DFT results

Q: What does GGA-PBEsol give for Pt3PdGe2Si2 (Pm)?
A: The volume is 15.4 Å³/atom.

Task: estimate the PBE+D3(BJ) result for BiTe (P-3m1).
Answer: shear modulus (Hill average) 24.85 GPa, Young's modulus (Hill average) 62.02 GPa, elastic constant C11 77.80 GPa, elastic constant C12 19.15 GPa, elastic constant C13 30.37 GPa and elastic constant C33 55.24 GPa

Task: estimate the PET-OMat-S (machine-learned potential) result for In2GaAl3N6 (Cm) (under biaxial strain of -0.75% in the (001) plane).
Answer: volume 12.3 Å³/atom

Task: estimate the Stillinger-Weber (force field) result for CdZnSSe (Pmm2) (-1.6% uniaxial strain parallel to [001]).
Answer: volume 23.6 Å³/atom

Task: estimate the r²SCAN result for Al3As2Sb (I-4m2).
Answer: hole mass (harmonic mean over directions) 0.241 m_e

Task: estimate the GGA-PBEsol result for SrCo2 (Fd-3m) (at the lattice parameters of SrRh2).
Answer: net magnetic moment 0.87 μB/atom

Task: estimate the r²SCAN result for Li8TiO6 (R-3).
Answer: calculated band gap 3.84 eV

Task: estimate the optB88-vdW result for Sc2AsPO8 (I-4m2) (+1% uniaxial strain parallel to [100]) (remark: doubtful).
Answer: mean electron effective mass 0.86 m_e

Task: estimate the GGA-PBEsol result for AuAg2Sn (Pmm2) (under biaxial strain of -0.8% in the (010) plane).
Answer: longest distance from Au to its first shell of neighbours 3.043 Å and strain normal to the (010) plane 0.835 %

Q: What does GGA-PBEsol give for Pt4GeSi (P-6m2) (under 2.5 GPa pressure)?
A: The lattice constant a is 4.141 Å, the lattice constant c is 5.970 Å, the density is 16.50 g/cm³, the mean distance to the nearest neighbour is 2.528 Å and the mean distance from the Pt site to its first shell of neighbours is 2.794 Å.

Task: estimate the PBE+U result for La4AgCrO8 (Cmmm).
Answer: largest spin moment on one atom 2.890 μB

Task: estimate the WC result for Ta3Zr3Sb2 (Pmm2) (at the lattice parameters of Ta3Nb3Sb2).
Answer: density of states within about 0.2 eV of the Fermi level 1.158 states/eV per atom

Task: estimate the GGA-PBEsol result for WTiO4 (P-4m2).
Answer: volume 9.7 Å³/atom

Task: estimate the GFN1-xTB (tight binding) result for Ge2Si3 (R-3m) (+3% biaxial strain in the (11-20) plane).
Answer: energy relative to the unstrained cell 18.85 meV/atom and mean in-plane stress, positive in tension 4.203 GPa

Task: estimate the MACE-MPA-0 (machine-learned potential) result for TaMnFe4 (P-6m2).
Answer: shear modulus (Hill average) 82.41 GPa, Young's modulus (Hill average) 209.8 GPa, elastic constant C11 266.4 GPa, elastic constant C12 101.3 GPa, elastic constant C13 89.10 GPa and elastic constant C33 295.7 GPa

Task: estimate the GFN1-xTB (tight binding) result for zinc-blende BP (F-43m) (remark: without LO-TO splitting).
Answer: highest zone-center phonon frequency 783 cm-1
As measured, BP (F-43m) has a highest zone-centre phonon of 794 cm⁻¹ (zinc blende, 300 K, Raman scattering).

Q: What does PET-OMat-S (machine-learned potential) give for Cd4Mg2S3Se3 (P3m1)?
A: The bulk modulus is 49 GPa.

Q: What does r²SCAN give for Ag3In3Bi2 (Pm) (+2% biaxial strain in (001), no Poisson relaxation)?
A: The density of states within about 0.2 eV of the Fermi level is 0.377 states/eV per atom, the energy relative to the unstrained cell is 5.541 meV/atom and the mean in-plane stress, positive in tension is 1.713 GPa.

Q: What does PBE+D3(BJ) give for AlBNAs (Pmm2)?
A: The formation energy is -0.06 eV/atom.

Task: estimate the optB88-vdW result for LiAu2 (P-3m1).
Answer: density of states within about 0.2 eV of the Fermi level 0.259 states/eV per atom, mean Fermi velocity 11.95 10⁵ m/s, shear modulus (Hill average) 22.62 GPa, Young's modulus (Hill average) 62.86 GPa, elastic constant C11 160.8 GPa and elastic constant C12 112.9 GPa

Q: What does vdW-DF-C09 give for TiTaCo8Cu2 (R3m) (-1% uniaxial strain along [0001])?
A: The density of states within about 0.4 eV of the Fermi level is 1.274 states/eV per atom, the spin polarisation near the Fermi level is -45.16 % and the largest spin moment on one atom is 0.914 μB.

Q: What does GGA-PBE give for FeCoPt2B4 (Pm) (on the lattice of FeCoNi2B4)?
A: The density of states within about 0.2 eV of the Fermi level is 0.305 states/eV per atom.

Task: estimate the HSE06@PBE result for SiGe2N4 (P2_1/m) ([001], [010] shear strain component = +2.25%).
Answer: calculated smallest direct gap 4.305 eV

Task: estimate the PBE+D3(BJ) result for BiSbSe4 (P-6m2).
Answer: density 6.934 g/cm³, mean distance to the nearest neighbour 2.895 Å, lattice constant a 3.913 Å, lattice constant c 11.68 Å and mean distance from the Sb site to its 6 nearest neighbours 2.869 Å